As measured, IrGa (Pm-3m) has a formation enthalpy of -86.6 kJ/mol, or -0.4488 eV/atom (298 K, direct synthesis calorimetry). PBEsol predicts that B2 IrGa has an energy of formation of -0.41 eV/atom.

PBEsol gives RbLuTe2 [R-3m] an energy of formation of -1.30 eV/atom.

LDA gives ZrWN [P4/nmm] (remark: doubtful: it includes the strain energy of another functional's geometry) an energy of formation of -0.57 eV/atom.

PBEsol predicts that LiNiBC [P4/nmm] has an energy of formation of 0.53 eV/atom.